Crystal & Space group & System & Functional & Remark & Result & experimental value \\
\hline
PbPr2Si2S8 & Cc & - & a fit to the RPA's screening (on r²SCAN's bands) & - & inverse range of the screening 1.23 Å⁻¹ & - \\
Ti4Ir3 & P-1 & - & PBEsol+DMFT at 600 K with a fixed double counting, paramagnetic & - & paramagnet's gap by DMFT 0.0 eV; mass enhancement by DMFT 1.16; electronic heat capacity coefficient γ by DMFT, per formula unit 12.5 mJ/(mol K²); largest instantaneous local moment along one axis by DMFT 1.69 μB; paramagnet's largest lasting local moment along one axis by DMFT 0.28 μB & - \\
Na$_2$H(BH$_4$) & R3m, no. 160 & - & r2SCAN & - & net magnetic moment 0.0 μB per atom & - \\
Mn$_{15}$Co$_4$Ga & P4/mmm, no. 123 & - & the RPA on formation and cohesion (on r²SCAN's orbitals) & from α-Mn and ferromagnetic hcp Co & formation energy by the RPA -0.01 eV per atom & - \\
Rb$_2$AlH$_5$ & Pnma, no. 62 & - & r2SCAN & - & volume 15 Å³ per atom & - \\
Sr$_3$Ga(BO$_3$)$_3$ & R-3, no. 148 & - & HSE06 & - & calculated band gap 6.2 eV & - \\
SnIrO4 & Cmmm & - & r2SCAN & - & density 9.04 g/cm³; energy above competing phases 94 meV/atom; cohesive energy 4.94 eV/atom; states at Fermi level 0.14 per eV per atom & - \\
Ce$_3$OsSi & Fmmm, no. 69 & (113)-oriented surface & r2SCAN & - & surface energy 1.0 J/m² & - \\
BaCaSi & Pnma & - & HSE06 & - & calculated band gap 0.7 eV & - \\
ScAlCO & R-3m, no. 166 & - & HSE06 & - & calculated least direct gap 2.42 eV & - \\
sulvanite-type copper vanadium telluride & P-43m, no. 215 & - & r²SCAN+rVV10 & - & net magnetic moment 0.0 μB per atom & - \\
LiNi$_3$AlO$_5$ & Cm, no. 8 & - & HSE06 & - & largest atomic moment 1.68 μB; magnetisation 0.00 T; lead of parallel spins over the best other order -76 meV per magnetic atom & - \\
rocksalt silver(I) fluoride & - & - & r2SCAN & - & formation energy -1.1 eV per atom & formation enthalpy -48.5 kcal/mol (NaCl type, 298 K) \\
Mg$_3$Si$_9$B$_{36}$C & R3m, no. 160 & - & HSE06 & - & calculated least direct gap 1.64 eV & - \\
Ti$_{15}$VO$_{24}$ & P1, no. 1 & - & r²SCANh & - & net magnetic moment 0.0 μB per atom & - \\
Sr$_3$Pd$_3$Ga$_2$ & Pnma, no. 62 & - & r2SCAN & - & net magnetic moment 0.0 μB per atom & - \\
SrLu$_2$Te$_4$ & Pnma, no. 62 & - & r2SCAN & - & density 6.75 g/cm³; energy above competing phases -2 meV/atom; cohesive energy 4.49 eV/atom & - \\
Y$_2$Ir$_2$Si & Immm, no. 71 & - & derived from r²SCAN and from the RPA on formation and cohesion (on r²SCAN's orbitals) & - & disagreement between the RPA's formation energy and the functional's 0.05 eV per atom & - \\
MnFe$_7$ & Fm-3m, no. 225 & (100)-oriented surface & r2SCAN & - & surface energy 2.2 J/m² & - \\
ordered In$_{0.5}$Ga$_{0.5}$As$_{0.5}$P$_{0.5}$ & Cc, no. 9 & - & r²SCAN+rVV10 & - & shear modulus 40 GPa; Young's modulus 102 GPa & - \\
CuP$_2$ (copper diphosphide) & P2$_1$/c, no. 14 & - & the RPA on formation and cohesion (on r²SCAN's orbitals) & - & cohesive energy by the RPA 3.47 eV per atom; formation energy by the RPA -0.156 eV per atom & formation enthalpy -29 kcal/mol, or -0.419 eV/atom (298 K) \\
chalcopyrite lithium indium telluride & - & (110)-oriented surface & r2SCAN & - & ionization potential 5.8 eV & - \\
ZnCr$_2$O$_4$ (zinc chromite) & Fd-3m, no. 227 & - & r2SCAN & - & shear modulus 76 GPa; Young's modulus 203 GPa & - \\
LaBi$_2$O$_4$Cl & P2$_1$/c, no. 14 & - & HSE06 & - & calculated least direct gap 3.46 eV; calculated band gap with spin-orbit coupling 3.22 eV & band gap 2.79 eV (powder, optical absorption edge) \\
CrIrO$_4$ & Cmmm, no. 65 & - & PBEsol+DMFT at 600 K, paramagnetic & - & largest instantaneous local moment along one axis by DMFT 2.94 μB; paramagnet's largest lasting local moment along one axis by DMFT 2.69 μB; paramagnet's gap by DMFT 0.0 eV & - \\
SbO$_2$(OH) & P2$_1$/c, no. 14 & - & r2SCAN & - & bulk modulus 81 GPa & - \\
Ba$_4$Ga$_2$O$_7$ & P2$_1$/c, no. 14 & - & r²SCAN+rVV10 & - & bulk modulus 70 GPa & - \\
HfGeTe4 & Cmc21 & - & rev-vdW-DF2 & - & density 7.17 g/cm³; energy above competing phases -5 meV/atom & density 7.35 g/cm³ (orthorhombic, 113 K, X-ray density) \\
cubic BaZrO3 & Pm-3m & - & HSE06 & - & calculated least direct gap 4.97 eV & smallest direct gap 4.89 eV (cubic perovskite, UV-visible transmittance) \\
Mn$_2$Sn$_3$O$_8$ & C2/m, no. 12 & - & r²SCAN+U & - & formation energy -1.9 eV per atom & - \\
AgHg$_2$AlTe$_4$ & I-4, no. 82 & - & r²SCAN+rVV10 & - & net magnetic moment 0.0 μB per atom & - \\
KMgP & P4/nmm, no. 129 & - & r2SCAN & - & volume 25 Å³ per atom & - \\